First-principles data

formula	space group	case	lab value	functional	remark	result
trigonal In2MoO3	P3	-	-	r2SCAN	-	mass density 6.64 g/cm3; decomposition energy ΔE_d (compound minus competing phases) 60 meV/atom; cohesive energy E_c 4.67 eV atom⁻¹; electronic DOS g(E_F) 0.13 per eV per atom
Ti5Te6	C2/m	double counting: fixed, bands: r2scan, kelvin: 600	-	r2SCAN+DMFT at 600 K with a fixed double counting, paramagnetic	-	paramagnetic DMFT band gap 0.0 eV; largest dynamically screened local magnetic moment along a single axis in the paramagnetic phase (DMFT) 0.76 Bohr magnetons; largest single-axis instantaneous local moment from dynamical mean-field theory 1.73 Bohr magnetons
SrNi4O8	R-3m	(01-12) surface	-	r2SCAN	-	surface energy 0.8 J/m^2
trigonal CoGaTaS5	P-3m1	-	-	r2SCAN+rVV10	the magnetic order is undecided	net spin moment 0.1 μB per atom
monoclinic CuMnO2	C2/c	-	CuMnO2 (C2/m): volume = 11.38 Å³/atom (diffraction)	r2SCAN+U	-	V/N 11 Å³ per atom
monoclinic CsRbKAuPb3Sn	P21/m	(100)-oriented surface, alternative slab cut	-	r2SCAN+rVV10	-	surface energy 0.3 J/m^2
trigonal Ni4AlPSe4	P3m1	-	-	r2SCAN+rVV10	-	mass density 6.12 g/cm3; decomposition energy ΔE_d (compound minus competing phases) 79 meV/atom; cohesive energy E_c 4.27 eV atom⁻¹
BaGd2O4	Pnma	-	-	r2SCAN	-	stabilization energy of the best altermagnetic state over the best non-altermagnetic state -1.7 meV per magnetic atom
orthorhombic SrCuScTe3	Cmcm	-	-	r2SCAN+rVV10	-	formation energy from the elements -1.3 eV atom⁻¹
BiInO3	Cmc21	-	-	r2SCAN	-	net spin moment 0.0 μB per atom
rhombohedral Sm2Cr2Co15	R-3m	(10-11)-oriented surface	-	r2SCAN	-	surface energy 1.7 J/m^2
hexagonal SrAuSb	P63/mmc	-	-	r2SCAN+rVV10	-	mass density 8.13 g/cm3; decomposition energy ΔE_d (compound minus competing phases) -133 meV/atom; cohesive energy E_c 3.85 eV atom⁻¹; electronic DOS g(E_F) 0.03 per eV per atom
monoclinic zirconium oxide	-	-	ZrO2 (phase not stated): longitudinal speed of sound = 7020 m/s (ceramic, sample density 5.70 g/cm3), transverse speed of sound = 3.66 km/s (ceramic, sample density 5.70 g/cm3)	r2SCAN, from the elastic constants	-	longitudinal elastic wave velocity of the polycrystalline aggregate 7.34 km s⁻¹; polycrystalline shear wave velocity v_s 3.98 km s⁻¹; θ_D from the elastic constants C_ij 574 K
NiCo2SnO6	R3	-	-	r2SCAN+U+rVV10	-	max. atomic moment 1.65 Bohr magnetons; magnetic energy difference ΔE = E_other − E_FM (lowest-energy other order) 2 meV per magnetic atom
tetragonal AuBS2	I-42d	-	-	r2SCAN	-	V/N 16 Å³ per atom
AlF3	P42/mnm	-	AlF3 (R-3c): bulk modulus = 53.06 GPa (powder, 295 K, diamond-anvil X-ray diffraction)	r2SCAN	-	incompressibility 86 GPa
tetragonal Mn2CoSi	P4/nmm	(112)-oriented surface	-	r2SCAN	-	work function φ 4.5 eV
hexagonal GaGe3N5	P63/mmc	-	-	r2SCAN	-	V/N 13 Å³ per atom
rhombohedral B6C	R-3m	-	-	r2SCAN	-	rigidity modulus 207 GPa; E-modulus 480 GPa
triclinic ScSbF6	P1	-	-	r2SCAN+rVV10	-	mass density 3.74 g/cm3; decomposition energy ΔE_d (compound minus competing phases) 46 meV/atom; cohesive energy E_c 4.89 eV atom⁻¹
tetragonal MnPd2Zn3	P4/mmm	-	-	r2SCAN	-	formation energy from the elements -0.4 eV atom⁻¹
rhombohedral Rb4MgTi4Te9	R3m	-	-	r2SCAN	-	computed band gap 0.0 eV
tetragonal BaCrO3	P4/mbm	-	-	HSE06	-	computed band gap 2.0 eV
rhombohedral Rb3CaY3Te7	R3m	-	-	r2SCAN+rVV10	-	computed band gap 0.8 eV